- CFN (No. 59): HSE06+D3 ρ 1.381 g/cm³, mean distance to the closest neighbouring atom 1.188 angstrom, unit cell dimension a 4.499 angstrom, unit cell dimension b 4.464 angstrom, c 5.393 angstrom, d_avg (F site to first-shell neighbours) 1.256 angstrom
- NaO (No. 194): PBEsol ρ 2.610 g/cm³, mean distance to the closest neighbouring atom 1.970 angstrom, unit cell dimension a 3.705 angstrom, c 8.345 angstrom, ⟨dNN⟩ (Na site, 6-fold coordination) 2.392 angstrom; vs experiment: NaO (hexagonal, P-62m): density = 2.6 g/cm³
- AlSH (No. 1): rev-vdW-DF2 ρ 1.738 g/cm³, mean distance to the closest neighbouring atom 1.797 angstrom, unit cell dimension a 3.564 angstrom, unit cell dimension b 3.564 angstrom, ⟨dNN⟩ (Al site, 4-fold coordination) 2.387 angstrom
- InB2Al4N7 (R3m): r2SCAN ρ 4.138 g/cm³, mean distance to the closest neighbouring atom 1.768 angstrom, unit cell dimension a 3.019 angstrom, c 52.23 angstrom, ⟨dNN⟩ (B site, 4-fold coordination) 1.744 angstrom
- Hf4NbCrN6 (No. 38): r2SCAN (remark: doubtful: two programs disagree under PBEsol) ρ 11.59 g/cm³, mean distance to the closest neighbouring atom 2.179 angstrom, unit cell dimension a 5.421 angstrom, unit cell dimension b 9.207 angstrom, c 5.416 angstrom, ⟨dNN⟩ (Cr site, 6-fold coordination) 2.283 angstrom
- Ge2O3H2 (No. 148): HSE06+D3 ρ 3.319 g/cm³, mean distance to the closest neighbouring atom 1.608 angstrom, c 16.07 angstrom, ⟨dNN⟩ (Ge site, 4-fold coordination) 1.688 angstrom
- Cu3InSnBi (R3): r2SCAN ρ 8.805 g/cm³, mean distance to the closest neighbouring atom 2.666 angstrom, unit cell dimension a 6.144 angstrom, c 10.96 angstrom, ⟨dNN⟩ (Cu site, 8-fold coordination) 2.754 angstrom
- MgHg6Se5Te2 (No. 160): r2SCAN ρ 7.195 g/cm³, mean distance to the closest neighbouring atom 2.691 angstrom, unit cell dimension a 4.447 angstrom, c 75.91 angstrom, ⟨dNN⟩ (Hg site, 4-fold coordination) 2.723 angstrom
- La4Pd3Rh (No. 2), P1 site ordering, fraction of unlike pairs = 50%: r2SCAN ρ 8.075 g/cm³, mean distance to the closest neighbouring atom 2.968 angstrom, unit cell dimension a 7.458 angstrom, unit cell dimension b 7.473 angstrom, c 7.954 angstrom
- SiN (No. 58): HSE06 ρ 2.812 g/cm³, mean distance to the closest neighbouring atom 1.735 angstrom, unit cell dimension a 4.786 angstrom, unit cell dimension b 7.215 angstrom, c 2.879 angstrom, ⟨dNN⟩ (Si site, 4-fold coordination) 1.893 angstrom; vs experiment: SiN (phase not stated): density = 3.17 g/cm³ (silicocyanogen, (Si2N2)x)
- BiTe (No. 225), (001) biaxial strain, ε = -0.75%: r2SCAN ρ 8.368 g/cm³, mean distance to the closest neighbouring atom 3.210 angstrom, shortest Te nearest-neighbour distance 3.210 angstrom, longest center-to-vertex distance in the Te coordination polyhedron 3.241 angstrom, (001) out-of-plane strain 0.208 %; vs experiment: unstrained BiTe (tsumoite, hexagonal, P-3m1): density = 8.16 g/cm³
- Co6AlGaSi4 (No. 191): r2SCAN ρ 6.157 g/cm³, mean distance to the closest neighbouring atom 2.325 angstrom, unit cell dimension a 4.895 angstrom, c 7.312 angstrom, ⟨dNN⟩ (Co site, 10-fold coordination) 2.393 angstrom
- ZrO2 (No. 61): r2SCAN ρ 5.100 g/cm³, mean distance to the closest neighbouring atom 2.059 angstrom, unit cell dimension a 5.557 angstrom, unit cell dimension b 9.992 angstrom, c 5.781 angstrom, shortest distance between zirconium and a neighbouring atom 2.040 angstrom; vs experiment: a = 10.086, b = 5.261, c = 5.091 Å (powder, time-of-flight neutron diffraction, on the paper's own axes); ZrO2 (phase not stated): density = 6.1 g/cm³ (structural zirconia ceramic)
- CTe2 (Cmce): r2SCAN+rVV10 ρ 4.431 g/cm³, mean distance to the closest neighbouring atom 1.909 angstrom, unit cell dimension a 6.950 angstrom, unit cell dimension b 6.299 angstrom, c 9.150 angstrom, shortest distance between tellurium and a neighbouring atom 1.909 angstrom
- WTiCrC3 (P-6m2), P-6m2 order with 14% unlike pairs: PBEsol ρ 9.206 g/cm³, mean distance to the closest neighbouring atom 2.105 angstrom, unit cell dimension a 2.861 angstrom, c 16.27 angstrom
- Pb2GeTe3 (No. 71): r2SCAN ρ 7.492 g/cm³, mean distance to the closest neighbouring atom 3.110 angstrom, unit cell dimension a 4.467 angstrom, unit cell dimension b 6.368 angstrom, c 13.55 angstrom, ⟨dNN⟩ (Pb site, 6-fold coordination) 3.234 angstrom
- Cr3Te4 (No. 148): PBEsol ρ 7.277 g/cm³, mean distance to the closest neighbouring atom 2.529 angstrom, unit cell dimension a 9.846 angstrom, c 10.87 angstrom, ⟨dNN⟩ (Cr site, 9-fold coordination) 2.562 angstrom
- ordered Hf0.75Ti0.25O2 (No. 121): HSE06 ρ 9.053 g/cm³, mean distance to the closest neighbouring atom 1.970 angstrom, unit cell dimension a 5.010 angstrom, c 10.40 angstrom, ⟨dNN⟩ (Ti site, 4-fold coordination) 1.842 angstrom
- LiIrSn2O6 (No. 146): r2SCAN ρ 7.833 g/cm³, mean distance to the closest neighbouring atom 2.032 angstrom, unit cell dimension a 5.271 angstrom, ⟨dNN⟩ (Sn site, 6-fold coordination) 2.093 angstrom
- LaMnSb2 (P4/nmm): PBEsol ρ 7.356 g/cm³, mean distance to the closest neighbouring atom 2.920 angstrom, unit cell dimension a 4.304 angstrom, c 10.66 angstrom, ⟨dNN⟩ (La site, 12-fold coordination) 3.374 angstrom
- ordered Hg0.2Cd0.8Se (No. 82): PBEsol ρ 6.113 g/cm³, mean distance to the closest neighbouring atom 2.639 angstrom, unit cell dimension a 9.647 angstrom, c 6.101 angstrom, ⟨dNN⟩ (Hg site, 4-fold coordination) 2.659 angstrom
- EuMg2Au2 (No. 139): PBEsol ρ 8.903 g/cm³, mean distance to the closest neighbouring atom 2.845 angstrom, unit cell dimension a 4.217 angstrom, c 12.47 angstrom, ⟨dNN⟩ (Eu site, 16-fold coordination) 3.524 angstrom
- GeAs2Te4 (No. 166), R-3m site ordering, fraction of unlike pairs = 20%: r2SCAN+rVV10 ρ 6.208 g/cm³, mean distance to the closest neighbouring atom 2.840 angstrom, unit cell dimension a 4.080 angstrom, c 81.59 angstrom; vs experiment: GeAs2Te4 (trigonal, R-3m): density = 6.26 g/cm³ (X-ray density)
- La3Ag3Bi4 (No. 220): PBEsol ρ 9.687 g/cm³, mean distance to the closest neighbouring atom 2.961 angstrom, unit cell dimension a 10.26 angstrom, ⟨dNN⟩ (Ag site, 8-fold coordination) 3.013 angstrom